GW (G0W0@HSE06) predicts that ordered Ga0.25Al0.75Sb (Pmm2, #25) has a calculated band gap of 1.63 eV.

WC predicts that ordered W0.5Mo0.5Al5 (P312, #149) has an energy of formation of -0.20 eV per atom.

r²SCAN predicts that BaSr2Zn (P4mm) has a volume of 44.3 Å³ per atom.

As measured, unstrained NaCl (Fm-3m) has a volume of 21.99 Å³/atom (293 K, diffraction). WC gives rock-salt NaCl (Fm-3m) (+0.8% biaxial strain in the (110) plane) a volume of 22.3 Å³ per atom.

r²SCAN predicts that Ca2PtAu (P4/mmm) has a resistivity at 300 K of 11.6 μΩ cm.

HSE06 gives Cl2 Hf1 I4 Rb2 (C2/m, #12) (-1% [100] uniaxial strain) a longest distance from Cl to its first shell of neighbours of 2.426 Å.

PET-OMat-S (machine-learned potential) predicts that ordered Cd0.2Zn0.8S (R3m, #160) (sheared by +3.6% between the [0001] and [11-20] axes) has an energy relative to the unstrained cell of 2.168 meV/atom and a shear stress of 0.885 GPa.

MS1 gives Cd1 Te5 (P2/m, #10) an energy of formation of -0.07 eV per atom.

OFR2 gives Mg2YPd3 (P4/mmm) an energy of formation of -0.71 eV per atom.

PBEsol predicts that Ta4CN3 (Cmm2) has a density of states within about 0.2 eV of the Fermi level of 0.405 states/eV per atom, a shear modulus (Hill average) of 232.1 GPa, a Young's modulus (Hill average) of 569.5 GPa, a Poisson's ratio (Hill average) of 0.227, a longitudinal speed of sound in a polycrystal of 6.618 km/s and a transverse speed of sound in a polycrystal of 3.934 km/s.

r²SCAN+D3(BJ) predicts that Re1 S3 Se1 V1 (P3m1, #156) (remark: doubtful: a missing or small moment may come from starting with too little spin, or none) has an energy of formation of -0.71 eV per atom.

PBEsol gives Ru1 Y3 Zn2 (P4/mmm, #123) a volume of 20.9 Å³ per atom.

r²SCAN predicts that P1 Pd1 Ru1 (F-43m, #216) has a volume of 14.3 Å³ per atom.

HSE06 predicts that cubic ZnO2 (biaxially strained by +3% in the (001) plane, cell otherwise fixed) has a mean distance to the nearest neighbour of 1.677 Å, a shortest distance from O to its first shell of neighbours of 1.461 Å and a longest distance from O to its first shell of neighbours of 1.461 Å.

PBEsol gives ordered Li3Sb0.5As0.5 (P4/mmm, #123) a highest zone-centre vibration of the computed cell of 444.8 cm⁻¹ and an energy of mixing from Li3Sb and Li3As in the Fm-3m structure of 10.53 meV/atom.

PBEsol gives Al3 Cu2 Mo3 (P3m1, #156) (lattice fixed to that of Ta3Cu2Al3) a density of states within about 0.2 eV of the Fermi level of 0.684 states/eV per atom.

PET-OMAD-S (machine-learned potential) predicts that TiTa2C2 (Immm) has a volume of 12.4 Å³ per atom.

r²SCAN gives Ge5 Si1 (P6_3mc, #186) a density of 4.858 g/cm³, a mean distance to the nearest neighbour of 2.428 Å, a lattice constant a of 3.964 Å, a lattice constant c of 19.65 Å and a mean distance from the Si site to its 4 nearest neighbours of 2.419 Å.

optB88-vdW gives YAu5 (P4/mmm) an energy of formation of -0.45 eV per atom.

r²SCAN gives O6 Si2 Zr1 (P-31m, #162) a density of 4.755 g/cm³, a mean distance to the nearest neighbour of 1.817 Å, a lattice constant a of 4.646 Å, a lattice constant c of 4.547 Å and a mean distance from the Si site to its 6 nearest neighbours of 1.778 Å.

In the lab, unstrained SnTe (rock salt, Fm-3m) shows a zone-centre TO phonon of 3.2 meV, or 25.8 cm⁻¹ (4 K). PET-MAD-S 1.6 (machine-learned potential) predicts that cubic SnTe (+2% [110] uniaxial strain) (remark: without LO-TO splitting) has a top optical phonon of 20 cm⁻¹.

HSE06 gives Ga1 In1 S3 Te1 Zn1 (P1, #1) a calculated band gap of 2.22 eV.

PBEsol gives Ni1 Pt1 Y1 (Imma, #74) (remark: without LO-TO splitting) a top optical phonon of 266 cm⁻¹.

PET-MAD-S 1.6 (machine-learned potential) gives Ti3WRu4 (Pmmm) (remark: without LO-TO splitting) a top optical phonon of 266 cm⁻¹.